Calculated properties

Formula & Space group & Case & measured & Method & Remark & Result \\
\hline
B$_{2}$NP & R3m & -1.5% biaxial strain in the (0001) plane & - & GFN1-xTB (tight binding) & - & calculated lowest direct bandgap 1.569 eV \\
V$_{2}$CrO$_{3}$F$_{6}$ & Cc & - & - & PBE+U & - & unit cell dimension a 9.131 Å; length of lattice vector b 5.251 Å; cell length c 13.27 Å; ∠(a, c) of the conventional cell 91.20 degrees \\
CsRbFCl & P4mm & +1.5% uniaxial strain along [110] & - & SevenNet-l3i5 (machine-learned potential) & - & strain energy per atom 0.631 meV atom⁻¹; uniaxial normal stress (compression negative) 0.370 GPa \\
MnGeS$_{2}$ & C2/m & -1% biaxial strain in the (001) plane & - & GGA-PBE & - & V/N 18.4 A^3/atom \\
indium gallium aluminum sulfide In$_{2}$GaAlS$_{6}$ & R3 & - & - & SevenNet-0 (machine-learned potential) & - & ΔE$_{f}$ -0.62 eV atom⁻¹ \\
Ca2AsF & P-3m1 & - & - & GGA-PBE & - & calculated bandgap energy 0.22 eV \\
magnesium tin oxide Mg$_{2}$SnO$_{4}$ & Pbam & - & - & GGA-PBEsol & - & V/N 11.2 A^3/atom \\
lanthanum yttrium oxide LaYO$_{3}$ & P3m1 & +0.75% uniaxial strain along [0001] & - & SCAN & - & calculated lowest direct bandgap 4.891 eV \\
strontium hafnium zirconium oxide Sr$_{3}$Hf$_{2}$ZrO$_{9}$ & P4/mmm & - & - & r²SCAN & - & V/N 14.0 A^3/atom \\
Ta & Fm$\bar{3}$m & - & Ta (P-421m): volume = 18.44 Å³/atom (295 K, diffraction) & PET-OMAD-S (machine-learned potential) & - & V/N 18.2 A^3/atom \\
ordered MoS$_{0.75}$Te$_{1.25}$ & Cm & -1.2% uniaxial strain along [010] & - & optB88-vdW & - & average electron effective mass 0.67 m0 \\
ordered Al$_{0.75}$Ga$_{0.25}$Sb & P$\bar{4}$3m & +2% biaxial strain in the (001) plane & - & PET-OMAD-S (machine-learned potential) & - & V/N 29.6 A^3/atom \\
HfZrGe2O8 & Amm2 & - & - & MACE-MPA-0 (machine-learned potential) & - & V/N 10.9 A^3/atom \\
Si$_{2}$CGe & P3m1 & - & - & GFN1-xTB (tight binding) & - & V/N 16.6 A^3/atom \\
ordered Sn$_{0.5}$Ge$_{0.5}$O$_{2}$ & P$\bar{4}$2$_{1}$m & - & - & GLLB-SC & - & calculated bandgap energy 2.90 eV \\
HfZrSiGeO$_{8}$ & I$\bar{4}$m2 & +1.5% uniaxial strain along [110] & - & PET-OMat-S (machine-learned potential) & - & V/N 11.6 A^3/atom \\
Cd$_{6}$Se$_{5}$Te & Cm & - & - & r²SCAN & - & unit cell dimension a 22.80 Å; length of lattice vector b 4.394 Å; cell length c 7.167 Å; density 5.535 g/cm³; nearest-neighbor distance averaged over all atoms 2.670 Å; ∠(a, c) of the conventional cell 90.03 degrees \\
Mo3Cr3Ga2 & R32 & - & - & PET-OMat-S (machine-learned potential) & - & C$_{44}$ 105.8 GPa; VRH Poisson's ratio 0.302; polycrystalline longitudinal sound velocity 6.276 km s⁻¹; transverse wave speed c$_{T}$ in a polycrystalline solid 3.341 km s⁻¹; Debye temperature Θ$_{D}$ from the average sound velocity 464.0 K \\
tantalum arsenide TaAs & I4$_{1}$md & +0.8% biaxial strain in the (001) plane & - & GGA-PBEsol & - & min. optical phonon freq. at Γ (imag. as negative) 124.0 cm^-1 \\
aluminum oxide Al$_{2}$O$_{3}$ & R3m & +0.75% biaxial strain in the (0001) plane & - & SevenNet-l3i5 (machine-learned potential) & - & min. optical phonon freq. at Γ (imag. as negative) 213.3 cm^-1 \\
Sn$_{3}$SSe$_{2}$ & P$\bar{3}$m1 & at 3 GPa & - & GGA-PBEsol & - & ΔV/V -4.617 % \\
antiperovskite Ca$_{3}$PbO & - & - & - & HSEsol & - & calculated bandgap energy 0.32 eV \\
AlBN2 & Pmm2 & - & - & r²SCAN & - & average electron effective mass 0.48 m0 \\
In$_{2}$Ga$_{6}$Te$_{3}$Se$_{5}$ & P3m1 & +2.4% shear strain between [1-100] and [0001] & - & HSE06@PBE & - & calculated bandgap energy 1.05 eV \\
ordered Ga$_{0.25}$Al$_{0.75}$N & P3m1 & +3% biaxial strain in the (0001) plane, other dimensions held & Ga0.25Al0.75N (alloy, P63mc): band gap = 5.2 eV (film, doped, 295 K, photoluminescence) & PBE0@PBE & - & calculated lowest direct bandgap 4.839 eV \\
rhombohedral perovskite RbGeI$_{3}$ & - & +3% biaxial strain in the (10-10) plane & - & rSCAN & - & half-trace of the in-plane stress tensor (compression negative) 0.338 GPa \\
CuSbTe2 & P3m1 & - & - & GGA-PBEsol & - & calculated bandgap energy 0.00 eV \\
HfSnGe$_{2}$O$_{8}$ & I$\bar{4}$m2 & - & - & r²SCAN & - & average electron effective mass 0.30 m0 \\
Ru$_{6}$CN$_{2}$ & P312 & - & - & SevenNet-0 (machine-learned potential) & doubtful: it relaxed to a cell whose proportions differ from the given one's by over 8% & min. optical phonon freq. at Γ (imag. as negative) -162.0 cm^-1 \\
rhombohedral MoS$_{2}$ & - & +1% biaxial strain in the (0001) plane, other dimensions held & - & GW (G0W0 from PBEsol) & - & calculated bandgap energy 1.13 eV \\
ErCo8Al3 & P3m1 & - & - & GGA-PBE & - & unit cell dimension a 4.772 Å; cell length c 7.826 Å \\
Fe-Co-Pd compound Fe$_{3}$Co$_{2}$Pd & P$\bar{3}$m1 & - & - & MACE-MPA-0 (machine-learned potential) & - & bulk modulus B 190 GPa \\